| crystal | space group | case | method | remark | result | measured |
|---|---|---|---|---|---|---|
| Cd3InScO6 | R3m | at 10 GPa | PBEsol | - | calculated band gap 0.6 eV | - |
| rhombohedral ZnMn2CdTe4 | R3m, rhombohedral | - | PBE | doubtful: the gap is so narrow that the bands may be inverted | hole mass (harmonic mean over directions) 0.170 m_e | - |
| rhombohedral IrMgSb2 | R3m, rhombohedral | - | PBE | - | density 6.453 g/cm³; mean distance to the nearest neighbour 2.604 Å; lattice constant a 4.360 Å; lattice constant c 21.57 Å; mean distance from the Sb site to its first shell of neighbours 2.665 Å | - |
| ZnCaSi2O6 clinopyroxene | - | - | HSE06@PBE | - | calculated smallest direct gap 6.386 eV | - |
| monoclinic Al2In4P5Sb | Cm, monoclinic | - | PBEsol+D3 | doubtful: it includes the strain energy of another functional's geometry | formation energy -0.2 eV/atom | - |
| tetragonal Fe2Na2KF7 | I4/mmm, tetragonal | - | PBE+U | - | lattice constant a 4.207 Å; lattice constant c 19.67 Å | - |
| hexagonal AlNi3 | P-6m2, hexagonal | - | PBEsol | - | volume 11 Å³/atom | - |
| demicheleite-(Br) (BiSBr) | - | +2.4% [010] uniaxial strain | PBE+D3(BJ) | - | volume 27 Å³/atom | unstrained BiSBr (Pnma): volume = 26.00 Å³/atom (diffraction) |
| Mo2S2SeTe | P3m1 | - | vdW-DF | - | volume 23 Å³/atom | - |
| orthorhombic Ga2InPAs2 | Imm2, orthorhombic | - | LDA | - | calculated band gap 0.3 eV | - |
| hexagonal Hf3Si3N8 | P-6, hexagonal | - | WC | doubtful: it includes the strain energy of another functional's geometry | formation energy -1.2 eV/atom | - |
| rutile-type IrO2 | - | -3% [110] uniaxial strain | r2SCAN | - | mean transverse strain 0.520 % | - |